CsTa3O6(SeO3)2 (P-3m1), on the r2SCAN structure / evGW0 / calculated band gap 5.0 eV
double perovskite Cs2TlAgBr6 / r²SCAN+D3 / V/N 34 Å3/atom
indium trifluoride (InF3) (No. 167), r2SCAN-optimized structure / an optimally tuned hybrid with spin-orbit coupling / calculated minimum direct band gap 9.30 eV [expt.: band gap 8.2 eV]
NaAsS2 (No. 14), r2SCAN-optimized structure / GLLB-SC / calculated band gap 2.4 eV [expt.: band gap 2.23 eV]